Computed values

trigonal Sn3Ca9O2 [#164] (start: HSE06) was studied in GW (G₀W₀@HSE06), where its calculated band gap Eg equals 0.81 eV.

Within DFT-HSE06, monoclinic K2CaWO10P2 [#5] is found to have a calculated band gap Eg of 4.79 eV.

Nb3Ga [P42/n] was studied in DFT-r2SCAN, where its G equals 53 GPa and its elastic modulus equals 145 GPa.

Within r2SCAN+rVV10, monoclinic In15Ge16TcTe48 [#5] (remark: the magnetic order is undecided) is found to have a maximum local magnetic moment of 1.55 Bohr magnetons, a μ0M of 0.01 T and an energy of the lowest non-ferromagnetic order relative to the ferromagnetic state of 0.0 meV per magnetic atom.

Within DFT-r2SCAN, HfPdGe [Pnma] is found to have a volume of 16.8 A^3/atom.

Within r2SCAN+U, hexagonal Cr3Mg2O8 [#186] is found to have a calculated band gap Eg of 0.58 eV.

Within r2SCAN+rVV10, cubic BiLi2Na [#225] is found to have a ρ of 4.91 g/cm^3, an energy relative to competing phases of -17 meV per atom and a crystal binding energy relative to isolated atoms of 2.33 eV atom⁻¹.

Within DFT-r2SCAN, the (110) surface plane of tetragonal digallium pentatelluride [#87] is found to have a surface energy σ of 0.22 J/m².

Within r2SCAN+rVV10, orthorhombic MgCu2SiSe3S [#31] is found to have a ρ of 4.47 g/cm^3, an energy relative to competing phases of 22 meV per atom and a crystal binding energy relative to isolated atoms of 3.94 eV atom⁻¹.

As measured, La2Sb (I4/mmm) has a density of 6.87 g/cm³ (298 K, X-ray density). Within DFT-r2SCAN, tetragonal La2Sb [#139] is found to have a ρ of 6.70 g/cm^3, an energy relative to competing phases of -33 meV per atom, a crystal binding energy relative to isolated atoms of 4.55 eV atom⁻¹ and a density of states at the Fermi level of 0.89 per eV per atom.

Measurements on SmNbO4 (C2/c) find a band gap of 4.95 eV (monoclinic fergusonite, powder, UV-vis diffuse reflectance). Within G₀W₀@r2SCAN, monoclinic samarium niobate [#15] (remark: 4f levels left out) is found to have a bandgap calculated with G0W0 of 5.74 eV.

Within a hydrogen-like model (on r2SCAN's band mass), Te on the As site (Te_As) in monoclinic BeSiAsP [#9] (remark: a hydrogen-like estimate) is found to have a donor level below the CBM (HSE06) of 0.04 eV and a HSE06 energy separation between the deepest defect level and the nearest band edge of 0.04 eV.